Computed values

We ran GGA-PBEsol on stishovite (SiO2) (#136) (+0.75% [110]/[001] shear strain) (remark: doubtful: differences from other cells or methods may come from unequal k-meshes, smearings or other settings) and found that its minimum optical phonon frequency ω_min at the Γ point (imaginary modes negative) is 217.5 cm-1.

We ran GGA-PBE on TiMoC (titanium molybdenum carbide) (#156) and found that its mass per unit volume is 6.825 g/cm3, its average nearest-neighbor distance is 2.119 Å, its unit-cell edge length a is 3.014 Å, its lattice parameter c is 4.820 Å and its ⟨d_NN⟩ (Ti site, 3-fold coordination) is 2.116 Å.

When Pb2SeTe (P4/mmm) (P2/m order with 67% unlike pairs) is calculated with GFN1-xTB (tight binding), the average volume per atom is 28.3 Å3/atom.

When Sr2ZrSnO6 (I4/m) (on the lattice of Sr2TiSnO6) is calculated with GGA-PBE, the average nearest-neighbor distance is 2.133 Å and the ⟨d_NN⟩ (Zr site, 6-fold coordination) is 2.052 Å.

When Cu ((001) biaxial strain, ε = +2%) is calculated with GGA-PBE (remark: doubtful: the differences between the cells may be largely numerical noise or rounding), the D(E) averaged from about 0.2 eV below to about 0.2 eV above E_F is 0.307 states/eV per atom.

We ran vdW-DF-cx on ordered Ta0.5Nb0.5B (#166) and found that its theoretical band-gap energy is 0.00 eV.

When Zn2CrGe2 (zinc chromium germanide) (#44) is calculated with GGA-PBEsol, the D(E) averaged from about 0.2 eV below to about 0.2 eV above E_F is 0.357 states/eV per atom, the spin polarisation in the vicinity of the Fermi level is -26.29 % and the largest local magnetic moment (spin contribution) is 1.989 μ_B.

When PbSrCrBiSe6 (#216) is calculated with WC, the magnetic moment per atom is 0.27 Bohr magnetons per atom.

When Sr4BiSb (strontium bismuth antimonide) (#65) is calculated with PBE+D3(BJ), the formation energy per atom is -0.83 eV atom⁻¹.

We ran GGA-PBE on YScGaN3 (yttrium scandium gallium nitride) (#156) ((0001) biaxial strain, ε = -1%) and found that its average volume per atom is 11.8 Å3/atom.

We ran HSE06@PBE on β-NaS (at a pressure of 6 GPa) and found that its theoretical band-gap energy is 2.45 eV.

When CrTeO3F (#14) is calculated with PBE+U, the average volume per atom is 13.6 Å3/atom.

We ran GGA-PBEsol on Li2TaNbO6 (lithium tantalum niobium oxide) (#146) ((10-10) biaxial strain, ε = +2.25%) and found that its strain energy E_s is 4.270 meV per atom and its direction-averaged in-plane stress σ_ip (positive for tension) is 2.924 GPa.

We ran LDA on Na2GeO3 (#36) (at a pressure of 20 GPa) and found that its hole eff. mass (directional harmonic avg.) is 1.053 m_e.

We ran r²SCAN on NaCl-type KBr and found that its mass per unit volume is 2.739 g/cm3, its average nearest-neighbor distance is 3.304 Å, its unit-cell edge length a is 6.608 Å and its ⟨d_NN⟩ (Br site, 6-fold coordination) is 3.304 Å. In experiments on KBr (Fm-3m), the density is 2.75 g/cm³ (rocksalt) and a = 6.57 Å (cubic).

When MoP (P-6m2) (-3% uniaxial strain along [11-20], other dimensions held) is calculated with MACE-MPA-0 (machine-learned potential), the strain energy E_s is 16.71 meV per atom and the applied uniaxial stress (σ > 0 for tension) is -12.56 GPa.

We ran r²SCAN on hcp In and found that its minimum optical phonon frequency ω_min at the Γ point (imaginary modes negative) is 29.32 cm-1.

We ran GGA-PBEsol on a 2D slab of NbMoS4 (niobium molybdenum sulfide) (uniaxial ΔL/L_0 = +1% along the in-plane direction orthogonal to a shortest lattice vector) and found that its WF is 6.06 eV.

When Cu3Au-type ZrIr3 is calculated with GGA-PBE, the average volume per atom is 15.6 Å3/atom. Measurements on it find a volume of 15.33 Å³/atom (diffraction).

We ran PET-OMat-S (machine-learned potential) on Na2CO3 (#12) (uniaxial strain ∥ [001]: +1%) and found that its average volume per atom is 12.1 Å3/atom. Experiment gives unstrained Na2CO3 (C2/m) a volume of 11.39 Å³/atom (110 K, diffraction).

When ordered TiS1.5Se0.5 (#8) is calculated with PBE+D3(BJ), the formation energy per atom is -1.21 eV atom⁻¹.

We ran GGA-PBEsol on BaSrIrO4 (barium strontium iridium oxide) (#107) ((001) biaxial strain, ε = -3%) and found that its average volume per atom is 13.8 Å3/atom.

When zinc-blende GeC is calculated with GGA-PBEsol (remark: without LO-TO splitting), the top zone-centre optical mode is 660 cm-1.

We ran GGA-PBEsol on PbTiO3 (lead titanium oxide) (#38) (remark: doubtful) and found that its total (electronic + ionic) dielectric constant is 201.4. When PbTiO3 (phase not stated) is measured, the static permittivity is 200 (approximate, ceramic with PbTiO3 main phase).